Simulation summary

compound & symmetry & case & method & remark & result & expt. \\
\hline
B2 AlCo & Pm$\bar{3}$m & (001) biaxial strain, ε = +2% & EAM (force field) & - & volume 13.2 Å^3/atom & - \\
MnSe & I$\bar{4}$m2 & (110) biaxial strain, ε = +2% & DFT-LDA & - & volume 21.7 Å^3/atom & unstrained MnSe (P63mc): volume = 24.70 Å³/atom (diffraction) \\
CdPbSe$_{2}$ & R$\bar{3}$m & - & revPBE & - & electron band mass 0.20 mₑ & - \\
BaCo$_{2}$Cr$_{2}$O$_{8}$ & R$\bar{3}$ & - & PBE+U & - & net magnetization 0.31 μ_B/atom & - \\
AuBiLi$_{2}$ & F$\bar{4}$3m & - & PBE+D3(BJ) & - & DOS within ~0.2 eV of E$_{F}$ 0.120 states/eV per atom & - \\
Ti & Im$\bar{3}$m & - & DFT (PBE) & - & DOS within ~0.2 eV of E$_{F}$ 2.453 states/eV per atom; average electron speed at the Fermi level 2.850 10⁵ m/s; largest on-site spin moment 0.000 μB & - \\
HfZrTiN3 & C2/m & - & PET-OMat-S (machine-learned potential) & - & compression modulus 236 GPa & - \\
GeIrPtSi & Pm & - & AM05 & doubtful: it includes the strain energy of another functional's geometry & formation energy -0.61 eV per atom & - \\
cubic CaZrO3 & Pm-3m & - & optB88-vdW & - & computed minimum direct band gap 3.689 eV & - \\
AuCsSe & Cmcm & (001) biaxial strain, ε = +0.75% & PBE0@PBE & - & computed minimum direct band gap 3.497 eV & - \\
cubic perovskite HfO$_{3}$Sn & - & - & MACE-MPA-0 (machine-learned potential) & without LO-TO splitting & highest Γ-point phonon frequency 552 cm-1 & - \\
MgZn2Te3 & P3m1 & -0.8% biaxial strain in the (11-20) plane & HSE06@PBE & - & computed minimum direct band gap 2.119 eV & - \\
CuIn & R$\bar{3}$m & - & rSCAN & - & DOS within ~0.2 eV of E$_{F}$ 0.348 states/eV per atom; average electron speed at the Fermi level 12.55 10⁵ m/s & - \\
PS$_{3}$Sn & C2/m & - & rev-vdW-DF2 & - & volume 25.1 Å^3/atom & PS3Sn (P21/c): volume = 22.66 Å³/atom (diffraction) \\
GeS$_{2}$Se$_{2}$Si & C2 & ordered C2 structure with 50% unlike-atom pairs & DFT (PBE) & - & directionally averaged hole effective mass (harmonic mean) 0.541 mₑ & - \\
Hf2W2N5 & C2/m & - & DFT-LDA & - & minimum first-shell distance around N 2.001 Å; maximum first-shell bond length around nitrogen 2.221 Å & - \\
HfLiSeTe & R3m & at 8 GPa & DFT (PBEsol) & - & volume 19.0 Å^3/atom & - \\
Bi$_{3}$Ga$_{2}$In & P3m1 & (0001) biaxial strain, ε = +1.6% & r2SCAN meta-GGA & - & DOS within ~0.2 eV of E$_{F}$ 0.078 states/eV per atom & - \\
BiF$_{3}$ & Pnma & (001) biaxial strain, ε = -1.5% & DFT (PBE) & - & computed energy band gap 4.60 eV & - \\
CHf$_{4}$N$_{3}$ & C2/m & initial space group C2/m, form 1 & DFT-LDA & doubtful: it includes the strain energy of another functional's geometry & formation energy -1.95 eV per atom & - \\
α-BW & - & (001) biaxial strain, ε = +0.8% & SCAN & - & computed energy band gap 0.00 eV & unstrained BW (I41/amd): band gap = 0 eV (a metal, no gap) \\
AuNi$_{2}$Sn & Cmcm & uniaxial strain ∥ [100]: +1.2% & PET-MAD-S 1.6 (machine-learned potential) & - & ΔE vs. the undeformed cell 0.155 meV atom⁻¹; uniaxial stress (tension positive) 0.277 GPa & - \\
GeCr2SiTe6 & R3 & +0.75% shear strain between [1-100] and [11-20] & rVV10 & - & largest on-site spin moment 2.996 μB; ΔE vs. the undeformed cell 0.168 meV atom⁻¹; shearing stress 0.253 GPa & - \\
Ba$_{2}$O$_{6}$SnTi & Amm2 & - & WC & - & electron band mass 0.41 mₑ & - \\
CsAg2SbTe4 & I-42m & - & DFT-LDA & - & formation energy -0.13 eV per atom & - \\
C16 NiZr$_{2}$ & I4/mcm & +3% (001) biaxial strain, out-of-plane dimension fixed & DFT (PBE) & - & DOS within ~0.2 eV of E$_{F}$ 1.231 states/eV per atom; ΔE vs. the undeformed cell 27.31 meV atom⁻¹; mean in-plane stress σ$_{∥}$ (positive = tensile) 7.440 GPa & - \\
Hf9Nb & P-6m2 & at 10 GPa & r2SCAN meta-GGA & - & lattice parameter a 3.086 Å; length of lattice vector c 24.57 Å; ρ 13.93 g/cc; average distance from each atom to its closest neighbor 3.025 Å; average nearest-neighbor distance at the 12-coordinate Hf site 3.063 Å & - \\
LiBi & P4/mmm & at 1 GPa & DFT (PBE) & without LO-TO splitting & highest Γ-point phonon frequency 272 cm-1 & - \\
BaPbZr2O6 & Amm2 & +4.5% biaxial strain in the (001) plane, other dimensions held & DFT (PBEsol) & - & electron band mass 0.88 mₑ & - \\
zircon DyO$_{4}$V & - & - & PBE+U & - & lattice parameter a 7.208 Å; length of lattice vector c 6.352 Å & a = 7.145, c = 6.31 Å (zircon type) \\
B$_{3}$GaN$_{2}$P$_{2}$ & Imm2 & (010) biaxial strain, ε = +0.8% & PBE+D3(BJ) & - & volume 14.3 Å^3/atom & - \\
rosiaite (O$_{6}$PbSb$_{2}$) & - & - & DFT (PBEsol) & - & static dielectric constant 16.8 & - \\